Comparing methods with experiment: lattice constant c

Ti3Co5B2 (P4/mbm): calculated: GGA-PBE 3.046 Å; r²SCAN 3.046 Å | measured: 3.038 Å (XRD)
ZnSnO3 (R3c): calculated: GGA-PBE 14.22 Å | measured: 14.003 Å (powder)
β1-K2UF6: calculated: GGA-PBEsol 3.683 Å | measured: 3.78 Å (β1); 3.76 Å (β1, hexagonal, X-ray diffraction)
Nb2CAs MAX phase (P63/mmc): calculated: LDA 11.83 Å; r²SCAN 11.88 Å; HSE 11.85 Å | measured: 11.9 Å (MAX phase); 11.904 Å (powder, X-ray diffraction)